Simulation summary

Ge7S3SeTe3 (P1), Al substituting for Ge (next to 1 S and 2 Se), 1 in 14 by HSE06 (remark: doubtful: it relaxed to a cell whose proportions differ from the given one's by over 8%) → computed largest energy gap near the Fermi level 0.417 eV, computed HOMO-LUMO energy gap ΔEHL 0.000 eV
InNa2S4Tl (P2/m), selenium incorporated on the sulfur sublattice (Se_S) (next to 2 In, 3 Na and 1 Tl), site fraction 1/16 by B3LYP+SOC → computed largest energy gap near the Fermi level 1.787 eV, computed HOMO-LUMO energy gap ΔEHL 1.787 eV
Al9As2Ga6P10Sb3 (P1), far configuration by r2SCAN50 → computed largest energy gap near the Fermi level 3.446 eV, computed HOMO-LUMO energy gap ΔEHL 3.446 eV
2H-tungsten(IV) selenide (P63/mmc) by DSH → computed largest energy gap near the Fermi level 1.707 eV, computed HOMO-LUMO energy gap ΔEHL 1.707 eV [measured: band gap 1.32 eV (layered bulk crystal, scanning tunnelling spectroscopy)]
Ba4O10Zr3 (I4/mmm), calcium incorporated on the barium sublattice (Ca_Ba) (9-fold site), site fraction 1/8 by HSE06 → computed largest energy gap near the Fermi level 4.717 eV, computed HOMO-LUMO energy gap ΔEHL 4.717 eV
Bi4GeTe7 (P-3m1) by SCAN → computed largest energy gap near the Fermi level 0.591 eV, computed HOMO-LUMO energy gap ΔEHL 0.591 eV [measured: band gap 0.17 eV (layered, alternating Bi2Te3 quintuple and GeBi2Te4 septuple layers, PbBi4Te7 type, single crystal, 23 K, ARPES)]
O3TiV (R32) by PBE0 → computed largest energy gap near the Fermi level 1.845 eV, computed HOMO-LUMO energy gap ΔEHL 1.845 eV, maximum local spin moment 2.288 μB
tetragonal silver mercuric iodide by RS-DDH → computed largest energy gap near the Fermi level 2.618 eV, computed HOMO-LUMO energy gap ΔEHL 2.618 eV [measured: Ag2HgI4 (I-4): band gap 2.45 eV (nanostructure, diffuse reflectance)]